Computed values

At the r²SCAN+rVV10 level, Na1 P2 Pd4 in R-3m shows a cell volume per atom of 16.4 Å^3/atom.
At the DFT-PBE level, BaHoFe2O5 in P4/mmm shows a cell volume per atom of 12.8 Å^3/atom. In the lab, it shows a volume of 12.95 Å³/atom (diffraction).